First-principles data

Experimentally, Be (P63/mmc) has a volume of 8.11 Å³/atom (diffraction).
Q: What does PET-OMAD-S (machine-learned potential) give for Be [P63/mmc]?
A: The mean atomic volume is 7.8 Å³/atom.